Calculated properties

2H-gold, -0.5% uniaxial strain along [11-20] | DFT (r2SCAN) | computed band gap: 0.00 eV; vs lab value: unstrained Au (Fm-3m): band gap = 0 eV (a metal, no gap)
orthorhombic Hf₃ZrCN₃ in Immm, No. 71 | DFT-LDA | computed band gap: 0.00 eV
tetradymite (Bi2Te2S) in R-3m, -1% uniaxial strain along [11-20] | DD-r2SCANH+SOC | computed band gap: 0.23 eV; vs lab value: unstrained Bi2Te2S (R-3m): band gap = 0.22 eV (polycrystal, from the Seebeck coefficient against temperature)
rhombohedral KScTe₂ in R3m, No. 160 | hybrid DFT (HSE06) | computed band gap: 1.65 eV
trigonal SrSnV₂O₈ in P-3m1, No. 164, -4.5% biaxial strain in the (11-20) plane, other dimensions held | r2SCAN+D3(BJ)-ATM | computed band gap: 3.81 eV
wolframite indium tantalate in P2/c, No. 13 | hybrid DFT (HSE06) | computed band gap: 5.32 eV
trigonal ZrTa₂Mo₆ in P-31m, No. 162 | HSE12s+SOC | computed band gap: 0.00 eV
tetragonal BaMnGa₂Ge in P4/mmm, No. 123, -1.2% biaxial strain in the (100) plane | hybrid DFT (HSE06) | computed band gap: 0.00 eV
monoclinic Pb₂ZnSe₃ in Cc, No. 9, on the lattice of Cd2ZnSe3 | DD-PBE0 | computed band gap: 0.84 eV
hexagonal YTlSSe in P-6m2, No. 187 | hybrid DFT (HSE06) | computed band gap: 1.85 eV
cubic MnCoNiSn in F-43m, No. 216, on the lattice of MnCoNiAl | MS-PBEl | computed band gap: 0.00 eV
NaHSeO4 in I-4 | hybrid DFT (HSE06) | computed band gap: 5.18 eV
cubic Y₆In₂O in Fm-3m, No. 225 | DFT (PBEsol) | computed band gap: 0.00 eV
orthorhombic Mg₅S₃SeTe in Imm2, No. 44, +4.5% shear strain between [100] and [010] | vdW-DF-cx | computed band gap: 1.70 eV
orthorhombic GaAl₂As₃ in Imm2, No. 44 | DFT (PBEsol) | computed band gap: 1.33 eV
cubic Pd₃In in Pm-3m, No. 221, -1.6% uniaxial strain along [110] | HSEsol | computed band gap: 0.00 eV
cristobalite-type aluminum phosphate in I-4, No. 82, -2% biaxial strain in the (001) plane | DFT (PBEsol) | computed band gap: 5.83 eV; vs lab value: unstrained AlPO4 (phase not stated): optical gap = 8.1 eV
orthorhombic Sr₂Ru₄Si₃Ge in Amm2, No. 38, at 5 GPa | hybrid DFT (HSE06) | computed band gap: 0.00 eV
rhombohedral CaMn₃O₆ in R3, No. 146 | LDA+U | computed band gap: 1.44 eV
tetragonal NbSbP₂O₁₀ in P4mm, No. 99, +1.6% biaxial strain in the (001) plane, other dimensions held | DFT (PBEsol) | computed band gap: 0.99 eV
orthorhombic CuAuSn₈ in C222, No. 21 | DFT-LDA | computed band gap: 0.00 eV
orthorhombic BAl₂N₃ in Imm2, No. 44 | DD-RSH-CAM | computed band gap: 5.24 eV
tetragonal Ag₂NaNbSe₄ in I-42m, No. 121, on the lattice of K2NaNbSe4 | HISS | computed band gap: 1.47 eV
tetragonal tantalum nitride (TaN) in I4₁md, No. 109, +1.6% biaxial strain in the (001) plane | hybrid DFT (HSE06) | computed band gap: 1.10 eV; vs lab value: unstrained TaN (ε, hexagonal, P-62m): band gap = 0 eV (a metal, no gap)
Rb2AgAuTe2 in P-6m2 | hybrid DFT (HSE06) | computed band gap: 0.19 eV
trigonal MgCd₂O₃ in P-3m1, No. 164, +0.75% biaxial strain in the (0001) plane | M08-HX | computed band gap: 5.25 eV
Sc2Si3Ge in R-3m | DFT-LDA | computed band gap: 0.00 eV
monoclinic Ca₂FeCo₃Si₂P₂ in C2, No. 5 | LAK | computed band gap: 0.00 eV
trigonal LaPt₂ZnSi₂ in P-3m1, No. 164 | HISS | computed band gap: 0.00 eV
cubic Cu₂ZnPd in Fm-3m, No. 225 | rSCAN | computed band gap: 0.00 eV
La2Rh2Ag in P2/m, -1.2% biaxial strain in the (001) plane | BEEF-vdW | computed band gap: 0.00 eV
stannite Cu₂HgSnS₄ | r2SCAN+D3(BJ)-ATM | computed band gap: 0.00 eV; vs lab value: optical gap = 0.9 eV (at an unstated temperature)